DFT-PBEsol run on ilmenite LiNbO3, +2.4% (0001) biaxial strain finished: lattice parameter a = 5.320 Å, unit cell dimension c = 14.09 Å, D_calc = 4.266 g/cc, average nearest-neighbour interatomic distance = 1.959 Å, minimum distance from O to its nearest neighbors = 1.897 Å, maximum distance from O to its first-shell neighbors = 2.264 Å; vs observed: unstrained LiNbO3 (R-3): a = 5.212, c = 14.356 Å (diffraction); unstrained LiNbO3 (trigonal, R3c): density 4.64 g/cm³ (X-ray density)
DFT-r2SCAN run on CdGeTi2O6 [R3, no. 146], lattice parameters set to MgGeTi2O6 values (remark: without LO-TO splitting) finished: top zone-centre optical mode = 693 cm^-1